NaFe4Sb12 (Im-3): calculated and measured properties

Band gap. Calculations give 0.00 eV with r2SCAN+rVV10, 0.00 eV with r2SCAN meta-GGA, 0.00 eV with DFT (PBEsol) and 0.00 eV with DFT (PBE). Measurements give 0 eV (a metal, no gap).

Bulk modulus. Calculations give 71 GPa with r2SCAN meta-GGA. In the lab it is 94 GPa (filled skutterudite, 300 K, high-pressure synchrotron powder XRD) and 85 GPa (filled skutterudite, compression to 9.5 GPa).

Lattice constant a. Calculations give 9.074 Å with DFT (PBEsol), 9.185 Å with r2SCAN meta-GGA and 9.204 Å with DFT (PBE). Experiment gives 9.176 Å (skutterudite) and 9.177 Å (filled skutterudite).